First-principles data

Sc2SiGeO7 [Cm, #8], -2.25% (001) biaxial strain, out-of-plane dimension fixed; r2SCAN; lowest optical phonon frequency at Γ (imaginary shown as negative) 115.1 cm⁻¹; one-third of the trace of the high-frequency dielectric tensor 3.456; direction-averaged n(0) 1.859
YAgSeS [P3m1, #156], (0001)-plane biaxial strain: -1%; r2SCANh; calculated VBM–CBM gap 2.6 eV
Fe2Si [P-3m1]; r2SCAN (remark: doubtful); lowest optical phonon frequency at Γ (imaginary shown as negative) 239.2 cm⁻¹
YLuO3 [R32]; HSE06; calculated Eg (direct) 6.037 eV
PbSi2CGe2 [P3m1, #156]; HSE06; D(E) averaged from about 0.2 eV below to about 0.2 eV above EF 0.026 states/eV per atom; shear modulus (VRH average) 60.48 GPa; polycrystalline Young's modulus (Hill) 146.7 GPa; elastic modulus C11 177.2 GPa; elastic modulus C12 44.95 GPa; elastic modulus C13 31.76 GPa
β-cristobalite SiO2 [I-42d]; HSE06; calculated VBM–CBM gap 7.6 eV; vs expt.: SiO2 (amorphous, fused silica): band gap 9.0 eV (298 K)
Ti2Nb2CN3 [Amm2, #38]; HSE06; D(E) averaged from about 0.2 eV below to about 0.2 eV above EF 0.443 states/eV per atom
Mg2LaAs2 [P-3m1]; LDA; cell volume per atom 23 Å³/atom
Ag10SiGe [Imm2, #44]; PET-OMat-S (machine-learned potential); heat of formation 0.1 eV/atom
Ga6Si5 [R-3c, #167]; PBEsol (remark: doubtful: the gap is so narrow that the bands may be inverted); electron effective mass m* 0.16 mₑ
MgCeCo2P2 [P-3m1, #164]; PBEsol; cell volume per atom 15 Å³/atom
Zn2Sb2O7 [C2/m, #12]; PBEsol+D3(BJ); mh* (harmonic average over directions) 2.653 mₑ
NaTaSe2 [P-6m2]; PBEsol; lowest optical phonon frequency at Γ (imaginary shown as negative) 117.4 cm⁻¹; direction-averaged lattice contribution to the thermal conductivity at 300 K 6.256 W/mK; κL perpendicular to c at 300 K 8.085 W/mK; κL along the c axis at 300 K 2.600 W/mK; directionally averaged lattice thermal conductivity at 300 K without isotope scattering 6.356 W/mK
Ca4Bi2O [I4/mmm]; r2SCAN+D3(BJ)-ATM; lowest optical phonon frequency at Γ (imaginary shown as negative) 62.73 cm⁻¹; one-third of the trace of the high-frequency dielectric tensor 8.690; direction-averaged n(0) 2.948
As2S2Se [R3m]; rev-vdW-DF2 (remark: without LO-TO splitting); top zone-centre optical mode 303 cm⁻¹
Cu3As [Pm-3m]; PBEsol; highest Γ-point phonon frequency of the simulation cell 346.5 cm⁻¹
TiWP [Pmmn]; PBEsol; cell volume per atom 15 Å³/atom
SiSe2 [P-3m1]; optB88-vdW; cell volume per atom 22 Å³/atom; vs expt.: SiSe2 (Ibam): volume 28.25 Å³/atom (diffraction)
TiIn [P4/mmm]; r2SCAN; cell volume per atom 19 Å³/atom
HfWVN3 [Imm2]; TM (remark: doubtful: it relaxed to a cell whose proportions differ from the given one's by over 8%); heat of formation -0.9 eV/atom
Y2GaTe [R-3m]; HSE06; D(E) averaged from about 0.2 eV below to about 0.2 eV above EF 0.339 states/eV per atom; mean magnitude of the group velocity on the Fermi surface 6.289 10⁵ m/s
ZrNbGa4 [F-43m, #216]; SCAN+rVV10; calculated VBM–CBM gap 0.0 eV
TiPtAl2 [Fm-3m, #225]; EAM (force field); elastic modulus C11 75.47 GPa; elastic modulus C12 107.1 GPa; elastic modulus C44 47.59 GPa
ZrNiGeSi [Pmn21, #31]; PBEsol; D(E) averaged from about 0.2 eV below to about 0.2 eV above EF 0.275 states/eV per atom; shear modulus (VRH average) 51.75 GPa; polycrystalline Young's modulus (Hill) 137.8 GPa; isotropic Poisson ratio (VRH) 0.331; longitudinal sound velocity vl (polycrystalline) 5.396 km/s; aggregate shear-wave velocity VS 2.712 km/s
Mg3TiIr4 [P4/mmm]; HSE06; calculated VBM–CBM gap 0.0 eV
KMg2Cd2Bi3 [R-3m, #166]; PBEsol+D3(BJ); heat of formation -0.2 eV/atom
WCoPt [Imm2]; r2SCAN; heat of formation -0.1 eV/atom
SrPb4Se2S3 [Immm, #71]; PBEsol (remark: without LO-TO splitting); top zone-centre optical mode 221 cm⁻¹
Pd3AuInSn [P3m1, #156]; PBEsol; heat of formation -0.5 eV/atom
Ba3CaS4 [P4/mmm, #123]; DD-RSH-CAM; calculated Eg (direct) 3.805 eV
NbPdS2 [R-3m, #166]; PET-OMat-S (machine-learned potential); cell volume per atom 18 Å³/atom
InB4P4Sb [I-4, #82]; PBEsol (remark: without LO-TO splitting); top zone-centre optical mode 710 cm⁻¹